DFT results

| Crystal | Space group | Case | Method | Remark | Result | measured |
|---|---|---|---|---|---|---|
| Li2CuP | P63/mmc | Mg substituting for Li, 1 in 16 | PET-OMAD-S (machine-learned potential) | - | substitution energy 0.5 eV | - |
| Lu₂CaS₄ | I4₁/amd, no. 141 | Zn(Ca) center, 1 out of 4 | BLYP+D3 | doubtful: it includes the strain energy of another functional's geometry | substitution energy 3.6 eV | - |
| InGaPAs | R3m | (11-20) surface, 6.1 Å film | HSE06 hybrid DFT | - | calculated smallest direct gap 1.172 eV | - |
| MgCdZn₄O₆ | P3m1, no. 156 | neutral V(Zn) center (site 1 of 4), 36-site supercell, all Δμ = 0 relative to the elemental phases | DFT (PBEsol) | - | defect formation energy 5.4 eV | - |
| ordered In₀.₇₅Ga₀.₂₅Te | Pm, no. 6 | free-standing 2D crystal, 2L | r2SCAN+D3(BJ) | doubtful | electron affinity 4.1 eV | - |
| LuHf₂Zr | P6̄m2, no. 187 | (112̄0) facet, 4.8 Å thick | MACE-MPA-0 (machine-learned potential) | - | surface energy 1.5 J/m² | - |
| half-Heusler VCoSb | - | Mo(V) center, 1 out of 8 | vdW-DF-cx | - | density of states within about 0.4 eV of the Fermi level 1.034 states/eV per atom; spin polarisation near the Fermi level 81.47 %; net spin moment of the cell 8.996 μB; largest spin moment on one atom 1.437 μB | - |
| Zn₄Se₂TeS | I4̄2m, no. 121 | (100) facet, 11.4 Å thick | HSE06@PBE | - | electron affinity 3.7 eV | - |
| WMoC | P21212 | (001) surface, 12.0 Å film | DFT (PBEsol) | - | mean distance to the nearest neighbour 2.072 Å; distance between the film's outermost nuclei 10.69 Å; shortest distance between two atoms 2.023 Å | - |
| FeNiB | Amm2, no. 38 | Pd(Ni) center (site 2 of 3), 1 out of 8 | r2SCAN meta-GGA | doubtful: it includes the strain energy of another functional's geometry | substitution energy 0.8 eV | - |
| Na2NiAlF7 | Imma | - | PET-OMat-S+D3(BJ) (machine-learned potential) | - | volume 12 Å³ per atom | - |
| Ge₂Si₃C₃Sn₂ | P3m1, no. 156 | - | PBE+D3(BJ) | - | density of states within about 0.4 eV of the Fermi level 0.096 states/eV per atom | - |
| CrNiTe₂ | Imm2, no. 44 | (010) facet, 11.4 Å thick | DFT (PBEsol) | - | density of states within about 0.2 eV of the Fermi level 0.722 states/eV per atom; spin polarisation near the Fermi level 23.79 %; largest spin moment on one atom 3.978 μB | - |
| Al₄SiO₈ | C2/m, no. 12 | neutral V(O) center (next to 4 Al), 26-site supercell, all Δμ = 0 relative to the elemental phases | MACE-MPA-0+D3(BJ) (machine-learned potential) | - | defect formation energy 8.0 eV | - |
| orthorhombic CsPbBr₃ | - | - | DFT (PBEsol) | - | volume 37 Å³ per atom | volume = 39.83 Å³/atom (diffraction) |
| Mo3IrO8 | R-3 | neutral Mo vacancy, 24-atom cell, from the pure elements | r2SCAN meta-GGA | doubtful: it includes the strain energy of another functional's geometry | defect formation energy 4.1 eV | - |